First-principles data

alpha-GaN; evGW0@r2SCAN; computed band gap Eg 3.34 eV; vs experiment: band gap 3.4 eV (2H)
IrB (Pnma, #62); WC; computed band gap Eg 0.00 eV
InB4P3As2 (I-4m2, #119); HSE06 hybrid DFT; computed band gap Eg 0.00 eV
ordered In0.8Al0.2Sb (Imm2, #44); HSE06 hybrid DFT; computed band gap Eg 0.63 eV
Bi4O4TeS (Cmmm, #65); DD-r2SCANH; computed band gap Eg 1.00 eV
CuKCl2 (R-3m, #166), +1% biaxial strain in the (0001) plane; HSE06 hybrid DFT; computed band gap Eg 4.77 eV
ordered In0.375Ga0.625P0.25As0.75 (R3m, #160), at 3 GPa; HSE06 hybrid DFT; computed band gap Eg 0.87 eV
ordered Ge0.5Si1.5C3 (Cm, #8), at 10 GPa; WC; computed band gap Eg 0.00 eV
ordered Ga0.25Al0.75P0.75Sb0.25 (Amm2, #38), on the lattice of GaAl3P3As; N12-SX; computed band gap Eg 0.86 eV
PdPtSn2S8 (P-1), +3.6% biaxial strain in the (100) plane; r2SCAN0; computed band gap Eg 1.59 eV
ordered InGa0.5Al0.5O3 (P-6m2, #187), at 5 GPa; SCAN; computed band gap Eg 2.57 eV
Cu2ZnI3Cl (Cm); r2SCAN meta-GGA; computed band gap Eg 1.80 eV
InBiO3 (Pmc2_1, #26), on the lattice of BiGaO3; HSE06 hybrid DFT; computed band gap Eg 3.41 eV
CaAu2SiSe2Te2 (C2, #5); HISS+SOC (remark: doubtful: the cell's symmetry or starting geometry may have kept it from a lower structure); computed band gap Eg 0.96 eV
ordered Ga0.2Al0.8Sb (R3m, #160); HSE06 hybrid DFT; computed band gap Eg 1.35 eV; vs experiment: Ga0.2Al0.8Sb (alloy, F-43m): band gap 1.49 eV (300 K, cast ingot, p-type 8.6e17 to 2.8e18 cm-3, optical)
ordered Mg0.25Zn0.75Se0.5Te0.5 (P3m1, #156), at 4 GPa; MS2; computed band gap Eg 1.29 eV
CuCoBa4O6 (C2/m, #12); HISS; computed band gap Eg 3.24 eV
AgPd3 (I4/mmm, #139); WC; computed band gap Eg 0.00 eV
Li3SiF7 (Cm, #8); QSGW; computed band gap Eg 14.04 eV
SnLiBr3 (P2_1/m, #11), +2.25% shear strain between [100] and [010]; HSE12s; computed band gap Eg 3.26 eV
ZnBeSeTe (Pmm2, #25), +0.5% uniaxial strain along [001]; rMS-RPBEl; computed band gap Eg 1.67 eV
GeSi5C6 (R3, #146); HSE06 hybrid DFT; computed band gap Eg 3.19 eV
Al4B2As3Sb3 (P3m1, #156); sX-LDA; computed band gap Eg 0.00 eV
CuLuOS (R-3m, #166); HSE06 hybrid DFT; computed band gap Eg 2.63 eV
In3TeS2 (C2/m); GW (G₀W₀@r2SCAN); computed band gap Eg 1.68 eV
scheelite-type ScVO4 (I41/a); DD-r2SCANH; computed band gap Eg 4.38 eV; vs experiment: ScVO4 (I41/amd): optical gap 3.49 eV (77 K, lowest band of the luminescence excitation spectrum)
PdGe (P2_13, #198), at 15 GPa; HSE12s; computed band gap Eg 0.00 eV
AlLiSe2 (P-3m1, #164), on the lattice of LiAlS2; DD-r2SCANH; computed band gap Eg 2.94 eV; vs experiment: unstrained AlLiSe2 (Pna21): band gap 3.6 eV (powder, optical band gap)
Ir6Y2B (Fm-3m, #225); HSE06 hybrid DFT; computed band gap Eg 0.00 eV
GaRhS (Pmn2_1, #31), +2% uniaxial strain along [010]; DFT (PBEsol); computed band gap Eg 0.19 eV
B2 RhMn, +2.4% biaxial strain in the (110) plane; GW (G₀W₀@PBEsol); computed band gap Eg 0.00 eV
Ca4SbCl5 (Immm, #71); HSE06 hybrid DFT; computed band gap Eg 2.06 eV